Computed values

Crystal; Space group; Case; Theory; Result; experiment
Sr8Ta15PO48; P1; -; r2SCANh; average volume per atom 12.9 Å³ per atom; -
Pt5SiSb (102); P4/mmm, tetragonal; -; r²SCAN; surface energy per unit area 1.10 J/m2; -
CeRh3B2; P6/mmm, hexagonal; -; r²SCAN; average volume per atom 13.3 Å³ per atom; volume = 13.46 Å³/atom (diffraction)
SmCrGeO5; Pbam; (201) surface; r2SCAN+U; surface energy per unit area 1.48 J/m2; -